Calculated properties

With r2SCAN, we obtain for ordered Ge0.125Si0.875C in R3m, no. 160 a unit cell dimension a of 3.097 Å and a unit cell dimension c of 60.82 Å.

Calculations on c-Na3SbS4(001) surface (film thickness 10.7 Å) with r2SCAN yield a specific surface energy of 0.28 J m⁻².

With PBE, we obtain for B20 MnSi(001) surface in P2_13, no. 198 (film thickness 6.8 Å) a specific surface energy of 2.05 J m⁻².

With PBEsol, we obtain for ordered Sn0.5Ge0.25Si0.25 in Cm, no. 8 a unit cell dimension a of 5.993 Å, a lattice constant b of 5.496 Å, a unit cell dimension c of 5.984 Å, a density ρ of 6.425 g/cc, an average nearest-neighbor distance ⟨dNN⟩ of 2.645 Å and a conventional unit-cell parameter β of 117.5 deg.

Measurements on GaS (P63/mmc) find an ionisation energy of 6.5 eV (ultraviolet photoemission in ultrahigh vacuum). With PBE+D3(BJ), we obtain for a sheet of GaS in R-3m (2 layers) an E_vac − E_VBM of 5.90 eV.

Calculations on ordered Ta0.25Nb0.75N(11-20) surface in P-6m2, no. 187 (film thickness 5.9 Å) with PBEsol yield a specific surface energy of 2.88 J m⁻².

Calculations on a sheet of W2SSe3 in C2/m (2 layers) with optB88-vdW yield a hole effective mass (harmonic mean over directions) of 1.095 m₀.

With PBEsol+U, we obtain for Ca2CrMoO8 in I-4m2, no. 119 (remark: doubtful) an electron band mass of 1.63 m₀.

Calculations on InGaPAs(11-20) surface in P3m1, no. 156 (film thickness 4.1 Å) with HSE06@PBE yield a computed band-gap energy of 2.55 eV.

With PBEsol, we obtain for Si4C3Ge in Amm2, no. 38 a near-Fermi-level density of states (DOS, window half-width ≈ 0.4 eV) of 0.104 states/eV per atom.

With HSE06@PBE, we obtain for a neutral S vacancy in a sheet of WMo2S6 (36-atom cell) a computed largest Eg near the Fermi energy of 1.787 eV and a computed electronic gap between occupied and empty levels of 1.787 eV.

Calculations on O_Cl in ZrPCl in P3m1, no. 156 ((0001)-oriented, in-plane biaxial strain of +2.4%, 1 of 9 sites doped) with optB88-vdW (remark: doubtful: it includes the strain energy of another functional's geometry) yield a substitution energy E_sub of -0.39 eV.

Calculations on neutral V_Si (site 2 of 4) in GeSi4C in P3m1, no. 156 (cell size N_atoms = 24) with PBEsol yield a near-Fermi-level density of states (DOS, window half-width ≈ 0.4 eV) of 0.215 states/eV per atom.

Calculations on ordered Si0.5Ge0.25Sn0.25(11-20) surface in R3m, no. 160 (6.1 Å layer with hydrogen surface passivation) with r2SCAN (remark: doubtful: it includes the strain energy of another functional's geometry) yield a surface energy referenced to the bulk and molecular H2 of 0.207 J m⁻².

Calculations on GaAlB2N4(11-20) surface in P3m1, no. 156 (film thickness 7.2 Å) with r2SCAN yield a computed minimum direct band gap of 2.434 eV.

Calculations on Fe3WCo2Ni2 in Cmm2, no. 35 with PBEsol yield a formation energy of 0.00 eV per atom.

With PBE, we obtain for the (001) face of strontianite (SrCO3) (film thickness 12.8 Å) (remark: doubtful) an E_vac − E_CBM of 0.96 eV.

With HSE06@PBE, we obtain for ordered Ba0.5Ca0.5F2(11-20) surface in R-3m, no. 166 (film thickness 4.2 Å) a computed minimum direct band gap of 7.745 eV.

When In (I4/mmm) is measured, the volume is 26.14 Å³/atom (diffraction). With PET-OMat-S (machine-learned potential), we obtain for In in Im-3m a cell volume per atom of 27.7 Å³/atom.

Calculations on Li3AgPd2H4 in Amm2, no. 38 with PET-MAD-S 1.6 (machine-learned potential) yield a G_Hill of 25.00 GPa, a Hill-averaged Young's modulus of 64.93 GPa, a frequency of the highest optical mode at Γ in the computed cell of 1679 cm-1, an energy of mixing ΔE_mix (reference states: Li2PdH2 and Ag2PdH2, both in space group I4/mmm) of 0.389 meV atom⁻¹, a polycrystalline Poisson's ratio ν (Hill average) of 0.298 and an aggregate compressional wave velocity VP of 3.948 km/s.

Calculations on ordered PdSn0.5Ge0.5(100) surface in Pmn2_1, no. 31 (film thickness 3.6 Å) with PBE (remark: doubtful: it includes the strain energy of another functional's geometry) yield a specific surface energy of 0.85 J m⁻².

With PBEsol, we obtain for Al3GaTeSeS2 in P1 a density ρ of 3.392 g/cc, an average nearest-neighbor distance ⟨dNN⟩ of 2.366 Å, a unit cell dimension a of 6.925 Å, a lattice constant b of 6.926 Å, a unit cell dimension c of 10.12 Å and an average distance from Al to its 4 nearest neighbors of 2.447 Å.

Calculations on ordered In0.4Ga0.6As(11-20) surface in R3m, no. 160 (film thickness 6.2 Å) with PBEsol yield an E_vac − E_VBM of 4.99 eV.

Calculations on Mo3Sn(0001) surface in P6_3/mmc, no. 194 (film thickness 7.0 Å) with PBEsol yield a specific surface energy of 1.69 J m⁻².